Computed values

Formula & Symmetry & System & Functional & Remark & Result & expt. \\
\hline
BaBiHgRb & F$\bar{4}$3m, No. 216 & - & DFT (PBEsol) & - & c$_{44}$ 16.95 GPa; ν (Hill average) 0.246; polycrystalline longitudinal sound velocity 2.424 km/s; transverse acoustic velocity v$_{T}$ in polycrystalline form 1.407 km/s; elastic-constant Debye temperature T$_{D}$ 139.4 K & - \\
ordered In$_{0.2}$Ga$_{0.8}$P$_{0.4}$As$_{0.6}$ & Imm2, No. 44 & -4.5% biaxial strain in the (001) plane & r2SCAN+rVV10 & - & calculated minimum direct band gap 1.133 eV & - \\
WMo2TiSe8 & P3m1 & +3.6% uniaxial strain along [11-20] & rVV10 & - & density of states within about 0.4 eV of the Fermi energy 0.199 states/eV per atom; strain energy E$_{s}$ 10.69 meV per atom; σ$_{uniaxial}$ (tensile > 0) 4.242 GPa & - \\
Hf$_{3}$S$_{4}$Te$_{4}$V & P3m1, No. 156 & +2.4% shear strain between [11-20] and [0001] & r2SCAN+rVV10 & doubtful: the cells may differ in a second way, such as a distortion that only some of them made, so their differences needn't come from the stated change & density of states within about 0.4 eV of the Fermi energy 0.309 states/eV per atom; spin polarisation of the electronic states near the Fermi level 34.62 %; maximum spin magnetic moment on a single atom 1.623 μB; strain energy E$_{s}$ -0.708 meV per atom & - \\
BiO$_{6}$Pb$_{2}$Sc & Fm$\bar{3}$m, No. 225 & on the lattice of Ba2ScBiO6 & r2SCAN meta-GGA & - & calculated minimum direct band gap 2.198 eV & - \\
Bi$_{2}$GeLa & P4/mmm, No. 123 & - & DFT (PBEsol) & doubtful & density of states within about 0.2 eV of the Fermi energy 0.650 states/eV per atom; ⟨v$_{F}$⟩ 6.483 10⁵ m/s & - \\
TaTiNbMo3 & P2/m & - & DFT (PBEsol) & - & mean atomic volume 16.1 Å³/atom & - \\
NbSe$_{2}$Sn$_{2}$Te$_{4}$ & P3m1, No. 156 & - & PET-OMat-S (machine-learned potential) & doubtful: it includes the strain energy of another functional's geometry & ΔE$_{f}$ -0.17 eV/atom & - \\
B$_{4}$CCl$_{6}$O & R3m, No. 160 & - & rVV10 & - & mean atomic volume 20.8 Å³/atom & volume = 22.69 Å³/atom (292 K, diffraction) \\
dimolybdenum trisulfide (Mo$_{2}$S$_{3}$) & P2$_{1}$/m, No. 11 & - & mBEEF & - & density of states within about 0.2 eV of the Fermi energy 0.396 states/eV per atom & - \\
CuV$_{4}$ & Fmmm, No. 69 & at 12 GPa & MACE-MPA-0 (machine-learned potential) & - & arithmetic mean of the Voigt and Reuss shear moduli 55.83 GPa; E$_{Hill}$ 154.9 GPa; ν (Hill average) 0.387; polycrystalline longitudinal sound velocity 6.500 km/s; transverse acoustic velocity v$_{T}$ in polycrystalline form 2.788 km/s; elastic-constant Debye temperature T$_{D}$ 405.7 K & - \\
Ba$_{2}$IrO$_{6}$Pt & Fm$\bar{3}$m, No. 225 & - & DFT (PBEsol) & doubtful: the cells may be in different spin or electronic states, so their differences needn't come from the stated change & density of states within about 0.2 eV of the Fermi energy 1.112 states/eV per atom & - \\
indium monosulfide (InS) & P6$_{3}$/mmc, No. 194 & at 2 GPa & PET-OMAD-S+D3(BJ) (machine-learned potential) & - & mean atomic volume 23.6 Å³/atom & InS (Pnnm) at ambient pressure: volume = 23.29 Å³/atom (diffraction) \\
Co$_{5}$Ti & F$\bar{4}$3m, No. 216 & - & DFT (PBEsol) & doubtful & calculated electronic band gap 0.00 eV & - \\
Rh2GaAs & Pmc21 & - & WC & - & density of states within about 0.2 eV of the Fermi energy 0.488 states/eV per atom & - \\
Br$_{4}$Rb$_{2}$S & I4/mmm, No. 139 & +3% shear strain between [100] and [001] & HSE06 hybrid DFT & - & mean NN distance 2.796 Å; distance from rubidium to the closest atom in its first coordination shell 3.540 Å; maximum distance from Rb to its first-shell neighbors 3.615 Å & - \\
Co$_{5}$IrNi$_{4}$ & P3m1, No. 156 & - & MACE-MPA-0 (machine-learned potential) & - & lowest zone-centre optic mode frequency (negative when imaginary) 39.68 1/cm & - \\
Au5NiAs & P4/mmm & - & r2SCAN meta-GGA & - & mass density 14.96 g/cm^3; mean NN distance 2.756 Å; lattice parameter a 4.052 Å; lattice parameter c 7.560 Å; avg. 1NN shell distance (Au site) 2.818 Å & - \\
Al$_{6}$AsN$_{5}$ & R3, No. 146 & +0.5% biaxial strain in the (0001) plane & optB88-vdW & - & calculated minimum direct band gap 2.220 eV & - \\
Al3Mo2Cu & P4/mmm & - & PET-OMat-S (machine-learned potential) & - & incompressibility 133 GPa & - \\
Ga$_{2}$Ge$_{2}$NY$_{2}$ & I4/mmm, No. 139 & at 7.5 GPa & DFT-LDA & - & density of states within about 0.2 eV of the Fermi energy 0.418 states/eV per atom & - \\
Co$_{2}$CuFeGe$_{8}$La$_{4}$ & Cm, No. 8 & - & HSEsol+SOC & - & density of states within about 0.4 eV of the Fermi energy 0.318 states/eV per atom & - \\
Cd$_{3}$SeSnTe$_{3}$ & Amm2, No. 38 & +4.5% shear strain between [100] and [010] & PET-OMat-S (machine-learned potential) & - & strain energy E$_{s}$ 2.135 meV per atom; shear component of the stress tensor 0.443 GPa & - \\
HfN$_{8}$Si$_{5}$ & I$\bar{4}$, No. 82 & +3% biaxial strain in the (001) plane, other dimensions held & DFT-LDA & - & calculated minimum direct band gap 3.160 eV & - \\
La2NiAlO6 & R-3 & spins alternating (10-10) planes & HSE06 hybrid DFT & - & calculated electronic band gap 2.40 eV & - \\
As$_{2}$BaCl$_{8}$ & C2/m, No. 12 & - & r2SCAN+D3(BJ) & - & mass density 3.144 g/cm^3; mean NN distance 2.406 Å; lattice parameter a 12.36 Å; lattice constant b 6.625 Å; conventional unit-cell parameter β 90.69 deg; avg. 1NN shell distance (Cl site) 2.356 Å & - \\
La3Ga & P4/mmm & - & r2SCAN meta-GGA & - & lowest zone-centre optic mode frequency (negative when imaginary) 49.75 1/cm & - \\
corundum-type In2O3 & R-3c & +1.5% shear strain between [0001] and [1-100] & HSE06 hybrid DFT & - & calculated electronic band gap 2.74 eV & unstrained In2O3 (corundum (α), R-3c): optical gap = 3.7 eV \\
Co$_{6}$FePt & Cmmm, No. 65 & - & HSE03 & - & net magnetization 1.99 μB per atom & - \\
B27-titanium monoboride & - & - & SevenNet-l3i5 (machine-learned potential) & - & mean atomic volume 10.7 Å³/atom & volume = 10.67 Å³/atom (diffraction) \\
Cd$_{3}$GeO$_{4}$ & P1, No. 1 & on the lattice of Hg3GeO4 & HSE06 hybrid DFT & - & calculated minimum direct band gap 2.532 eV; median of the optical transition energies 5.750 eV & - \\
Hf3VRh4 & I4/mmm & - & HSE06 hybrid DFT & doubtful: it includes the strain energy of another functional's geometry & ΔE$_{f}$ -0.94 eV/atom & - \\